First-principles data

- CsNbMo2S6 in P-62m: r2SCAN+rVV10 formation energy -1.26 eV/atom
- Fe₃OHCl₅ in Cm: r2SCAN+rVV10 density 3.34 g/cm³, cohesive energy 3.82 eV/atom
- Co₃GeSi₂ in P2₁: r2SCAN formation energy -0.31 eV/atom
- Ti₇Zr₆B₁₆ in Immm: r2SCAN formation energy -0.85 eV/atom
- KSb₄F₁₃ in I4/m: r2SCAN+rVV10 volume 15.2 Å³/atom; vs experiment: volume = 16.42 Å³/atom (diffraction)
- AlGa₂Co₃ in P4/mmm: r2SCAN density 8.21 g/cm³, energy above competing phases 3 meV/atom, cohesive energy 4.21 eV/atom, states at Fermi level 0.23 per eV per atom
- Nb₇C₃Te₈ in P3̄m1: PBE volume 22.5 Å³/atom
- Li2HfF6 in P-31m: HSE06 volume 11.1 Å³/atom; vs experiment: volume = 11.06 Å³/atom (293 K, diffraction)
- Bi₂AgLiSe₄ in P3̄m1: r2SCAN+rVV10 volume 24.4 Å³/atom
- AgAsTeO₆ in P312: r2SCAN density 5.82 g/cm³, cohesive energy 3.77 eV/atom
- Na2PbO3 in Immm: HSE06 calculated least direct gap 1.56 eV
- MgCdB2O5 in Pc: r2SCAN density 4.26 g/cm³, cohesive energy 5.68 eV/atom
- Li5AlGe2 in Pmmn: PBE volume 16.8 Å³/atom
- Na2LiScO2(N3)2 in C2/m: r2SCANh calculated least direct gap 4.79 eV, density 2.60 g/cm³, energy above competing phases 69 meV/atom
- La₄BrCl₅ in Cm: HSEsol calculated least direct gap 0.85 eV, density 4.34 g/cm³, energy above competing phases 15 meV/atom
- Hg₃Cs₂I₈ in Cm: PBE calculated least direct gap 1.81 eV
- AlAuCs₂F₆ in I4/mmm: r2SCAN volume 17.9 Å³/atom
- MnP-type iron(II) sulfide: r2SCAN+rVV10 density 5.05 g/cm³, energy above competing phases 29 meV/atom, cohesive energy 4.50 eV/atom, states at Fermi level 0.17 per eV per atom; vs experiment: FeS (phase not stated): cohesive energy = 792 kJ/mol (heats of formation); FeS (troilite, P-62c): density = 4.8 g/cm³
- glaserite tripotassium sodium disulfate: HSE06 net magnetic moment 0.00 μB/atom
- ScH₆B in Ibam: r2SCAN+D4 formation energy -0.36 eV/atom
- tetrataenite (NiFe), transition: Curie: PBE force theorem Curie-Weiss temperature by the force theorem 1557 K, magnon bandwidth by the force theorem 351 meV, spin-wave stiffness by the force theorem 546 meV Å²; vs experiment: Fe0.5Ni0.5 (alloy, Fm-3m): spin-wave stiffness = 200 meV Å² (293 K)
- CuMnThGe₂ in P4₂/mmc, transition: Curie: PBE linear response, Monte Carlo Curie temperature by linear response 552 K
- KRh2Sb2 in I4/mmm: r2SCAN volume 25.2 Å³/atom
- AlCo₂LiO₄ in Pmn2₁: r2SCAN+U net magnetic moment 0.00 μB/atom